Computed values

Mo₉PtNiCu (P4mm, tetragonal), +2.4% biaxial strain in the (001) plane by DFT (LDA) -> density of states within about 0.4 eV of the Fermi energy 0.811 states/eV per atom
EuGe6C8 (Imm2) by PBE+U -> total magnetic moment per atom 0.46 μB/atom
Cu2WO4 (Fd-3m) by DFT (PBEsol) (remark: doubtful) -> static dielectric constant ε0 14.1
AgLi₂CuS₂ (P6̄m2, hexagonal) by SevenNet-0 (machine-learned potential) -> lowest zone-center optical phonon frequency (negative if imaginary) -93.06 cm-1
LaYAl₂O₆ (P3̄m1, trigonal) by MACE-MPA-0 (machine-learned potential) -> incompressibility 148 GPa
Zr4ZnGeC2 (P-6m2), -2.4% uniaxial strain along [11-20] by DFT (PBE) -> V/N 16.7 Å^3/atom
InVSi₂O₆ (C2/c, monoclinic) by PBE+U -> heat of formation -2.63 eV/atom
Ni₇SnO₁₂ (R3̄, rhombohedral) by DFT (r2SCAN) -> largest local spin magnetic moment μ_spin 1.620 μ_B
TaOTe (Pmn2₁, orthorhombic), at 7.5 GPa by DFT (PBE) -> density of states within about 0.2 eV of the Fermi energy 0.574 states/eV per atom
MoReSe₄ (P6̄m2, hexagonal), at 1.5 GPa by PBE+D3(BJ) -> density of states within about 0.2 eV of the Fermi energy 0.508 states/eV per atom
face-centered cubic Ag by PET-OMAD-S (machine-learned potential) -> V/N 16.6 Å^3/atom; vs experiment: volume 17.05 Å³/atom (293 K, diffraction)
ScBN₂ (P6̄m2, hexagonal) by rVV10 -> lowest zone-center optical phonon frequency (negative if imaginary) -426.5 cm-1
MgCl2, sheet by DFT (PBE) -> lattice constant a 3.664 angstrom, average nearest-neighbour interatomic distance 2.522 angstrom, vertical height h between the lowest and highest atoms 2.748 angstrom
OsO₃ (Pm3̄m, cubic) by optB88-vdW -> V/N 13.2 Å^3/atom
Al₃P₂Sb (P3m1, trigonal) by DFT (PBE) -> heat of formation -0.41 eV/atom
Sc₅Al₃N₈ (R3̄m, rhombohedral), -4.5% uniaxial strain along [1-100] by DFT (PBEsol) -> total energy per atom referenced to zero strain 28.09 meV per atom, uniaxial stress (tension positive) -20.03 GPa
epsilon-Ti₂N by DFT (r2SCAN) -> incompressibility 217 GPa
AuSbS₂ (C2/m, monoclinic), at 0.5 GPa by PBE+D3 -> V/N 21.2 Å^3/atom
matlockite-type BaFBr by PBEsol+D3 -> V/N 24.2 Å^3/atom; vs experiment: volume 25.20 Å³/atom (diffraction)
KCrH3 (Pm-3m) by DFT (r2SCAN) -> largest local spin magnetic moment μ_spin 3.820 μ_B
TiW (Cmmm, orthorhombic), +2% biaxial strain in the (001) plane by DFT (PBEsol) (remark: without LO-TO splitting) -> highest optical phonon frequency at Γ 230 cm-1
FeP (P6₃/mmc, hexagonal) by DFT (LDA) -> heat of formation -0.53 eV/atom; vs experiment: FeP (Pnma): formation enthalpy -30 kcal/mol (298 K)
FeAsCl (Pmn21) by DFT (LDA) -> mh* (harmonic average over directions) 1.406 m_0
Re₂WTiTe₈ (Pm, monoclinic) by optB88-vdW -> heat of formation -0.10 eV/atom
Cu₂Se (Pn3̄m, cubic) by DFT (r2SCAN) -> ν_VRH 0.495, aggregate compressional wave velocity VP 3.465 km s⁻¹, isotropic aggregate VS 0.334 km s⁻¹, Debye temperature derived from elastic moduli 40.00 K; vs experiment: Cu2Se (α, Fm-3m): Debye temperature 235 K
ZrTaSi₂ (Pmmm, orthorhombic), at 12 GPa by DFT (PBE) -> longest center-to-vertex distance in the Ta coordination polyhedron 2.627 angstrom, volume change -7.257 %
AlInO3 (R3c) by SCAN -> theoretical electronic band gap 3.02 eV
Li₃SrInTe₄ (P4̄3m, cubic) by DFT (r2SCAN) -> V/N 33.9 Å^3/atom
HfSSe, two-dimensional (2D) nanosheet by DFT (LDA) (remark: doubtful) -> E_vac − E_VBM 5.79 eV
TaSnS₂Se₂, two-dimensional (2D) nanosheet by DFT (PBE) -> lattice constant a 3.598 angstrom, b 6.724 angstrom, average nearest-neighbour interatomic distance 2.568 angstrom, vertical height h between the lowest and highest atoms 3.217 angstrom
sellaite (MgF₂) by DFT (LDA) -> theoretical electronic band gap 6.73 eV; vs experiment: band gap 12.0 eV
Al₂B₄N₅As (Cm, monoclinic) by r²SCAN+rVV10 (remark: doubtful: the cells may differ in a second way, such as a distortion that only some of them made, so their differences needn't come from the stated change) -> V/N 9.3 Å^3/atom